{"formula": "TlCl", "sg": "Cmcm", "xc": "r2SCAN+rVV10", "formation energy [eV atom⁻¹]": -1.20, "observed": "TlCl (Pm-3m): formation enthalpy = -204.9 kJ/mol (298 K)"}
{"formula": "Rb2PtH3Br3", "sg": "No. 157", "xc": "r2SCAN+rVV10", "formation energy [eV atom⁻¹]": -0.94}
{"formula": "YBrCl4", "sg": "P21/m", "xc": "r2SCAN+rVV10", "formation energy [eV atom⁻¹]": -1.83}
{"formula": "HoIn", "sg": "No. 221", "xc": "DFT-r2SCAN", "formation energy [eV atom⁻¹]": -0.58}
{"formula": "thorutite (thorium titanate)", "xc": "DFT-HSE06", "formation energy [eV atom⁻¹]": -3.49, "observed": "formation enthalpy = -3095 kJ/mol (monoclinic (thorutite), 298 K)"}
{"formula": "NaLiWO4", "sg": "No. 62", "xc": "DFT-r2SCAN", "formation energy [eV atom⁻¹]": -2.26}
{"formula": "zinc selenite", "sg": "No. 62", "xc": "DFT-r2SCAN", "formation energy [eV atom⁻¹]": -1.15, "observed": "ZnSeO3 (phase not stated): formation enthalpy = -155.9 kcal/mol (298 K)"}
{"formula": "BiIn2Se3I", "sg": "No. 160", "xc": "r2SCAN+rVV10", "formation energy [eV atom⁻¹]": -0.57}
{"formula": "KBeSb", "sg": "No. 187", "xc": "DFT-r2SCAN", "formation energy [eV atom⁻¹]": -0.36}
{"formula": "RbTlTe3", "sg": "Cm", "xc": "r2SCAN+rVV10", "formation energy [eV atom⁻¹]": -0.54}
{"formula": "CaLaPdH5", "sg": "I4mm", "xc": "DFT-r2SCAN", "formation energy [eV atom⁻¹]": -0.64}
{"formula": "spinel HgAl2S4", "xc": "DFT-r2SCAN", "formation energy [eV atom⁻¹]": -0.97}
{"formula": "Mg2Zn3Se5", "sg": "No. 160", "xc": "DFT-r2SCAN", "formation energy [eV atom⁻¹]": -1.08}
{"formula": "RbAg2PO4", "sg": "I-42m", "xc": "DFT-r2SCAN", "formation energy [eV atom⁻¹]": -1.62}
{"formula": "Ti2O3F2", "sg": "No. 65", "xc": "vdW-DF3-opt2", "formation energy [eV atom⁻¹]": -3.34}
{"formula": "cubic dicalcium silicide", "xc": "DFT-r2SCAN", "formation energy [eV atom⁻¹]": -0.55, "observed": "Ca2Si (Pnma): formation enthalpy = -168 kJ/mol (powder, 298 K, Knudsen effusion mass spectrometry and microbalance)"}
{"formula": "SrHfO3", "sg": "Cmcm", "xc": "DFT-PBE", "formation energy [eV atom⁻¹]": -3.23, "observed": "SrHfO3 (monoclinic): formation enthalpy = -1827 kJ/mol, or -3.787 eV/atom"}
{"formula": "KNa2Nb3O9", "sg": "P3c1", "xc": "r2SCAN+rVV10", "formation energy [eV atom⁻¹]": -2.78}
{"formula": "ThOsP", "sg": "P4/nmm", "xc": "DFT-r2SCAN", "formation energy [eV atom⁻¹]": -0.80}
{"formula": "Li3NbS4", "sg": "P-43m", "xc": "DFT-r2SCAN", "formation energy [eV atom⁻¹]": -1.30}
{"formula": "Mo3Re3Si2B", "sg": "No. 189", "xc": "DFT-r2SCAN", "formation energy [eV atom⁻¹]": -0.26}
{"formula": "Zr2AsPo2", "sg": "No. 166", "xc": "r2SCAN+rVV10", "formation energy [eV atom⁻¹]": -1.02}
{"formula": "Hf3Mo3BeAs2", "sg": "P-62m", "xc": "DFT-PBEsol", "formation energy [eV atom⁻¹]": -0.56}
{"formula": "Sr2PbSe3", "sg": "No. 164", "xc": "r2SCAN+rVV10", "formation energy [eV atom⁻¹]": -1.80}